Computed values

| formula | symmetry | case | measured | functional | computed min. direct gap [eV] |
|---|---|---|---|---|---|
| monoclinic CsBeBrCl2 | Cc, monoclinic | - | - | r²SCANh | 6.531 |
| rhombohedral BaTiO3 | - | uniaxially strained by +1% along [11-20] | unstrained BaTiO3 (tetragonal, P4mm): smallest direct gap 3.05 eV (single crystal, 298 K, from k^2 extrapolation, optical absorption edge) | evGW0@r²SCAN | 4.617 |
| rhombohedral Ga2AlBP4 | R3m, rhombohedral | - | - | HISS | 2.056 |
| orthorhombic Ga3NP2 | Imm2, orthorhombic | ε_biax = -0.8% in the (001) plane | - | r²SCAN | 0.694 |
| ZnCdSn2P3As | P1 | +2% biaxial strain in the (001) plane, other dimensions held | - | DD-r²SCANH | 0.922 |
| CuInSTe | I212121 | - | - | r²SCAN | 0.211 |
| B1 AlN | - | +1.2% shear, axes [110] and [001] | AlN (F-43m): smallest direct gap 5.93 eV (film, spectroscopic ellipsometry) | HSE | 7.244 |
| monoclinic CdHgZn2S4 | Cm, monoclinic | uniaxially strained by -1.5% along [010] | - | PBEsol+D3(BJ) | 0.802 |